First-principles data

I6BrCl (P1, #1) by r2SCAN+D4 => volume 41.1 Å3/atom
chalcopyrite copper aluminum ditelluride by DFT (PBE) => volume 28.1 Å3/atom
Zr2BeN (Cmcm) by r2SCAN meta-GGA => volume 14.0 Å3/atom
CaNd2S2F4 (I4/mmm) by DFT (PBE) => volume 16.8 Å3/atom
SbIF8 (P-1, #2) by r2SCAN+rVV10 => volume 15.2 Å3/atom
ZrFeNi4 (F-43m, #216) by r2SCAN meta-GGA => volume 12.6 Å3/atom
CoAlO3 (R-3, #148) by r2SCAN+U => volume 8.5 Å3/atom
YZnPb (P6_3mc, #186) by r2SCAN meta-GGA => volume 23.5 Å3/atom
LiZnIn3P4 (P-4m2) by r2SCAN meta-GGA => volume 22.3 Å3/atom
Cs2PdBrCl4 (P4/mmm, #123) by HSEsol => volume 34.0 Å3/atom
sodium thiophosphate (P-43m, #215) by HSE06 hybrid DFT => volume 39.6 Å3/atom [measured: Na3PS4 (P-421c): volume 21.44 Å³/atom (300 K, diffraction)]
rhombohedral silver bismuth selenide (R-3m, #166) by r2SCAN+rVV10 => volume 24.4 Å3/atom [measured: volume 24.77 Å³/atom (diffraction)]
V3BN (Cmcm, #63) by r2SCAN meta-GGA => volume 9.8 Å3/atom
Cs2Zn3N2S (P-1) by r2SCAN meta-GGA => volume 25.2 Å3/atom
CuHgSCl (Pbam) by r2SCAN+rVV10 => volume 21.5 Å3/atom
NaPrMn2O6 (R32) by HSE06 hybrid DFT => volume 10.3 Å3/atom